First-principles data

monoclinic Cu2NiSiO5 (C2/c)
functional: r2SCAN+U
ΔEf: -1.47 eV atom⁻¹

LiGa2V3O8 (R-3m)
functional: HSE06 hybrid DFT
ΔEf: -2.48 eV atom⁻¹

orthorhombic Mn5Fe3 (Cmmm)
functional: r2SCAN meta-GGA
ΔEf: 0.07 eV atom⁻¹

orthorhombic Ca3C3Cl2 (Cmcm)
functional: r2SCAN meta-GGA
ΔEf: -1.25 eV atom⁻¹

wolframite NiWO4
functional: r2SCAN meta-GGA
ΔEf: -1.99 eV atom⁻¹
measured: formation enthalpy -1128.8 kJ/mol (monoclinic, 298 K)

Sc3P2 (Pnma), no spin
functional: r2SCAN meta-GGA
ΔEf: -1.40 eV atom⁻¹

cubic Ca7La (Fm-3m), no spin
functional: r2SCAN meta-GGA
ΔEf: 0.06 eV atom⁻¹

monoclinic ordered Sc0.25Al0.75N (Cm)
functional: r2SCAN meta-GGA
ΔEf: -1.61 eV atom⁻¹

hexagonal TcOs3 (P63/mmc)
functional: r2SCAN meta-GGA
ΔEf: -0.08 eV atom⁻¹

cubic MnRh3 (Pm-3m)
functional: r2SCAN meta-GGA
ΔEf: -0.22 eV atom⁻¹

rhombohedral Cr3Al (R-3m)
functional: r2SCAN meta-GGA
ΔEf: -0.13 eV atom⁻¹

Sn2Te3 (P-31m)
functional: r2SCAN+rVV10
ΔEf: -0.11 eV atom⁻¹

orthorhombic ErNiRu (Imma)
functional: r2SCAN meta-GGA
ΔEf: -0.43 eV atom⁻¹

hexagonal ScS (P63/mmc)
functional: r2SCAN meta-GGA
ΔEf: -2.06 eV atom⁻¹
measured: ScS (Fm-3m): formation enthalpy -413 kJ/mol (powder, 298 K, mass-loss Knudsen effusion)

t-Fe3B (I-4)
functional: r2SCAN meta-GGA
ΔEf: -0.14 eV atom⁻¹

monoclinic Li2SnSe3 (Cc)
functional: r2SCAN meta-GGA
ΔEf: -0.96 eV atom⁻¹

cubic spinel Zn2GeO4 (Fd-3m)
functional: r2SCAN meta-GGA
ΔEf: -1.71 eV atom⁻¹

Ti4GeC2 (Cmcm)
functional: r2SCAN meta-GGA
ΔEf: -0.88 eV atom⁻¹

tetragonal Sc4NiAg3 (P4/mmm)
functional: r2SCAN meta-GGA
ΔEf: -0.30 eV atom⁻¹

rhombohedral Bi2Te3 (R-3m), no spin
functional: r2SCAN+rVV10
ΔEf: -0.27 eV atom⁻¹
measured: Bi2Te3 (R-3m): formation enthalpy -77.4 kJ/mol (298 K)

monoclinic CaLaCrTiO6 (Pc)
functional: r2SCAN meta-GGA
ΔEf: -3.32 eV atom⁻¹

monoclinic Be2Si2As3P (C2)
functional: r2SCAN meta-GGA
ΔEf: -0.33 eV atom⁻¹

Ho5Al2Bi2 (Cmce)
functional: r2SCAN+rVV10
ΔEf: -0.74 eV atom⁻¹

La2MgIr2 (C2/c)
functional: r2SCAN meta-GGA
ΔEf: -0.69 eV atom⁻¹

cubic Ba2MnTeO6 (Fm-3m)
functional: r2SCAN+U
ΔEf: -2.41 eV atom⁻¹

Mg2GeSiN4 (Pmn21)
functional: HSE06 hybrid DFT
ΔEf: -0.89 eV atom⁻¹

orthorhombic KZrS2F (Pnma)
functional: r2SCAN+rVV10
ΔEf: -2.22 eV atom⁻¹

hexagonal Ba4Ir2O9 (P63/mmc)
functional: r2SCAN meta-GGA
ΔEf: -2.08 eV atom⁻¹

β-SnS (Cmcm)
functional: r2SCAN+rVV10
ΔEf: -0.50 eV atom⁻¹
measured: SnS (Pnma): formation enthalpy -100 kJ/mol (298 K)

tetragonal Ag2CdGeTe4 (I-4)
functional: r2SCAN+rVV10
ΔEf: -0.17 eV atom⁻¹

cubic V6CoNi (Pm-3)
functional: r2SCAN meta-GGA
ΔEf: -0.16 eV atom⁻¹

orthorhombic CaInI3 (Cmcm)
functional: r2SCAN+rVV10
ΔEf: -1.30 eV atom⁻¹